compound & symmetry & case & measured & method & remark & result \\
\hline
SrTiO3 & Pm-3m & cleavage on the (100) plane, cubic perovskite structure, cut between atomic planes 1.95 Å apart, with Sr and O outermost on one side and Ti and O on the other & - & r2SCAN & in r2SCAN the structure is unstable, or nearly so, even before it's strained; on a k-mesh that may miss the band edges & calculated energy gap E_g with the separation across the cleavage plane rigidly increased by 1.4 Å 1.52 eV; calculated energy gap E_g with the separation across the cleavage plane rigidly increased by 1.9 Å 1.53 eV; calculated energy gap E_g with the separation across the cleavage plane rigidly increased by 2.6 Å 1.63 eV; calculated energy gap E_g with the separation across the cleavage plane rigidly increased by 3.6 Å 1.70 eV \\
wurtzite GaN with Zn on 6.25% of the cation sites and W on 2.08% of the cation sites & - & stress-free, one quasi-random Ga44Zn3WN48 cell, uniform polarization reversal through the layered hexagonal structure & - & r2SCAN+rVV10 & this method missed its lab check; real films switch at far lower fields & intrinsic E_c from the steepest slope of the path (forward) 35.9 MV/cm; backward intrinsic coercive field (maximum-slope estimate from the switching path) 36.6 MV/cm \\
NH₂NH adsorbate on Ru(0001) with a preadsorbed chd density of 1.3 nm⁻² & - & 1.59 nm² cell, chd: 1,3-cyclohexadiene & - & r2SCAN+rVV10//rev-vdW-DF2 & the same calculation in rev-vdW-DF2 missed its lab check on clean surfaces; the search may have missed a lower arrangement of the layer & reaction energy of formation from gaseous NH₃ and gaseous H₂ 0.32 eV \\
cubic SrTiO₃ (Pm-3m) doped with Cl on 2.08% of the O sites (1.0×10²¹ cm⁻³) & - & regularly spaced neutral dopants, constrained to the pristine r2SCAN cell & - & r2SCAN & not checked against measurements; forms that distort the whole host were lower & mean Δa/a_0 (free cell) 0.542 %; lattice strain Δa/a_0 normalised by the number of dopant atoms per unit volume 5.17 Å3; calculated shift in band-gap energy when only the dopants' lattice strain is included -0.036 eV \\
vanadium trialuminide & #139 & cleavage along the (100) plane, D0₂₂-type, symmetric mixed V/Al termination, interplanar spacing at the cut 1.87 Å & - & PBEsol on rescaled r2SCAN geometries & not checked against measurements; may be of another magnetic state & ideal work of separation to form two surfaces relaxed with (1×1) periodicity 4.19 J/m^2; unrelaxed work of separation (both surfaces combined) 4.32 J/m^2; peak cohesive stress in unrelaxed cleavage, approximated by the stress at r2SCAN's peak-stress opening 27.7 GPa \\
gaseous SF5 & - & name: sulfur pentafluoride & - & binary-encounter-Bethe (BEB) theory on G0W0 levels//ωB97X-D3(BJ) & not checked against measurements & total electron ionization cross section at 100 eV 8.33 Å²; total electron ionization cross section at 200 eV 7.80 Å²; total electron ionization cross section at 500 eV 5.23 Å²; total electron ionization cross section at 1000 eV 3.35 Å² \\
conversion of gaseous Nb((CH₃)₃CN)(N(CH₃)₂)3 and Si₂H₆ into gaseous Nb(SiH₃NC(CH₃)₃)(N(CH₃)₂)3(SiH₃) via addition & - & - & - & transition-state theory with Eckart tunneling on PW6B95-D3(BJ)//ωB97X-D3(BJ) & not checked against measurements; may be far slower at low pressure & log10 rate constant (cm3 molecule-1 s-1, 100 °C, high-P limit) -26.6; log10 rate constant (cm3 molecule-1 s-1, 200 °C, high-P limit) -24.4; log10 rate constant (cm3 molecule-1 s-1, 300 °C, high-P limit) -22.9; log10 rate constant (cm3 molecule-1 s-1, 400 °C, high-P limit) -21.8 \\
HCOOH* → HCOO* + H* on EtCp-precovered Rh(211) (1.7 EtCp/nm²) & - & slab area 1.78 × 10⁻¹⁴ cm² per cell & - & r2SCAN+rVV10//rev-vdW-DF2 & the same calculation in rev-vdW-DF2 missed its lab check on clean surfaces' barriers; the slab's lower magnetic state isn't used & activation energy from the adsorbed reactant 0.25 eV; transition-state energy relative to the separately adsorbed products 1.28 eV \\
β-gallium sesquioxide & #12 & oxygen vacancy complexed with carbon incorporated on the oxygen sublattice (VO–CO), 3-fold Ga-coordinated O site (mean distance 1.91 Å) and 4-fold Ga-coordinated O site (mean distance 2.01 Å), total magnetic moment 1 μB for q = -1 and 0 μB for q = -2, metastable configuration for q = -2 & - & r2SCAN & one charge is never the lowest (negative U); the host also self-traps holes; such energies were too low in their lab check & vertical emission energy for radiative capture of a hole by the defect in charge state -2 2.03 eV \\
diamond-cubic Ge & Fd-3m & Mg on Ge's site, at the measured lattice, charge -1, spin 1/2, about Cs symmetry, nucleus: Ge with 4 Ge at 2.42 to 2.45 Å, 2.42 Å from the atom with the most spin & - & HSE06 & not fully relaxed; probably depends on the cell's size; sensitive to the k-mesh; the isotropic part lacks core polarization & germanium-73 hyperfine tensor eigenvalue closest to zero 0.70 MHz; intermediate-magnitude principal value of the ⁷³Ge hyperfine tensor 3.23 MHz; ⁷³Ge principal hyperfine coupling constant (largest in magnitude) 3.86 MHz \\
diamond cubic elemental silicon & - & substitutional bismuth complexed with substitutional gold (BiSi–AuSi), charge -1, spin 1/2, about C1 symmetry, nucleus: Si with 3 Si at 2.32 Å and 1 Au at 2.35 Å, 4.13 Å from the atom with the most spin & - & HSE06 & rough, as it's sensitive to the k-mesh; the isotropic part lacks core polarization & ²⁹Si HFC A_xx (principal value of smallest magnitude) 21.9 MHz; middle principal silicon-29 HFC value by magnitude 22.4 MHz; silicon-29 hyperfine interaction along the principal axis of strongest coupling 23.8 MHz \\
α-quartz SiO₂(0001) with a geminal-silanol density of 9.7 nm⁻², plus 4.2 HCl/nm² & - & recoil ejection of Cl from the surface, kick along the outward normal to the Cl atom, which has no covalent bonds to the surface and lies 1.03 Å below the highest atom, 1.44 nm² cell at 0 K & - & r2SCAN & not checked against measurements; it's an ion on the surface but leaves neutral, so this includes moving an electron & unrelaxed binding energy of Cl (cost of removal as a neutral atom, all atoms fixed) 5.62 eV \\
bare (110)-oriented Mo & - & band of the C-H stretch of CH bonded to two C and Mo (the lower in wavenumber of 2 such; one mode per cell) at the reacting site after the step aniline → NHPh* + H* (aniline dissociates at a bond to H), computational cell 1.1 nm² in area & - & PBEsol & not checked against measurements; the product may have lower forms & IR intensity per cell from the dynamic dipole normal to the surface 0.0 km/mol \\
titanium disilicide & #180 & in the C40 form & TiSi2 (P6422): a = 4.71, c = 6.53 Å (film, convergent-beam electron diffraction with pattern matching) & r2SCAN & - & lattice constant a 4.706 Å; c-axis lattice parameter 6.559 Å \\
clean monoclinic ZrO₂(-111) slab & - & surface O atom (bonded to 2 Zr, and to Mo of the adsorbate; 0.1 Å above the adsorbate-free surface's top heavy atom) beside intact adsorbed MoOCl4, surface coverage 0.75 nm⁻² & - & r2SCAN ΔSCF on r2SCAN+rVV10 geometries & its lab check passed, but had no case like this; partly dissociated, with a bond stretched by over 18% & O 1s core-level binding energy (CLBE, from the surface's pre-adsorption vacuum level, aligned to one measured peak) 536.01 eV; XPS chemical shift of O 1s from the substrate component 0.86 eV; initial-state O 1s chemical shift referenced to the substrate signal 1.05 eV; final-state contribution to the O 1s core-level shift relative to the substrate peak -0.19 eV \\
N vacancy with added H near the interface of Si₃N₄ on the polar faces of GaN & - & 5.1 Å from the Ga-face GaN (0001) interface (interface 1) into the amorphous Si₃N₄ & - & HSE06 & one site in one model; the passivant doesn't stay bonded at the defect; includes a wider rearrangement of the stack; its rebonding leaves an atom further out short of a bond; its depth differs with its charge; this method missed its lab check & Fermi level position above the GaN VBM where the stable charge state changes between +2 and +1 2.07 eV; Fermi level position above the GaN VBM where the stable charge state changes between +1 and 0 2.95 eV \\